First-principles data

tetragonal Ta2W2TiC5 (No. 139) by r2SCAN → energy of formation -0.4 eV per atom
orthorhombic PAsO4 (No. 62), -2.4% biaxial strain in the (001) plane by MACE-MPA-0+D3(BJ) (machine-learned potential) (remark: without LO-TO splitting) → top optical phonon 1122 cm⁻¹
VS2, ultrathin sheet, on the lattice of TaS2 by PBEsol (remark: without LO-TO splitting) → top optical phonon 372 cm⁻¹
CdTiNSb (P3m1), on the lattice of HgTiNSb by PBE → mean distance to the nearest neighbour 2.187 Å, mean distance from the Cd site to its 8 nearest neighbours 2.894 Å
hexagonal Mo3TlTe3 (No. 176) by LAK → volume 29 Å³ per atom [observed: volume 25.20 Å³/atom (diffraction)]
trigonal CdZn5S5Se (No. 156) by HSE06@PBE → computed smallest direct gap 2.205 eV
Ga2SeS, ultrathin sheet by HSE06@PBE → computed smallest direct gap 2.977 eV
skutterudite-type NiSb3, -0.5% biaxial strain in the (110) plane by PBE → density 7.144 g/cm³, mean distance to the nearest neighbour 2.583 Å, shortest distance from Ni to its first shell of neighbours 2.580 Å, longest distance from Ni to its first shell of neighbours 2.592 Å, strain normal to the (110) plane 0.444 %
orthorhombic TaNbAsP (No. 44), -2.4% biaxial strain in the (100) plane by r2SCAN (remark: doubtful: the k-mesh, or the interpolation on it, may be too coarse) → density of states within about 0.2 eV of the Fermi level 0.125 states/eV per atom
rhombohedral PtAuCd2Ge2 (No. 166) by PBE → density 9.847 g/cm³, mean distance to the nearest neighbour 2.711 Å, lattice constant a 4.358 Å, lattice constant c 23.44 Å, mean distance from the Cd site to its 7 nearest neighbours 2.928 Å
TiSi2-type RuAl2 by AM05 → volume 14 Å³ per atom
monoclinic Ba4InNbO8 (No. 12), at 12 GPa by GLLB-SC (remark: doubtful) → mean electron mass 1.93 electron masses
Pb2ZrTiO6 (I4/m) by r2SCAN → hole mass (harmonic mean over directions) 0.677 m_e
B2 YAg by WC (remark: without LO-TO splitting) → top optical phonon 132 cm⁻¹
orthorhombic Mg3ZnF8 (No. 47) by LDA (remark: without LO-TO splitting) → top optical phonon 532 cm⁻¹
cubic LiRh2As (No. 225), at 3 GPa by PET-OMat-S (machine-learned potential) → volume 13 Å³ per atom